Simulation summary

With GGA-PBE, we obtain for MgTiO3 (Pm-3m) an E_f of -2.52 eV atom⁻¹. Experimentally, MgTiO3 (R-3) has a formation enthalpy of -1570 kJ/mol (298 K, Kubaschewski's thermochemical tables).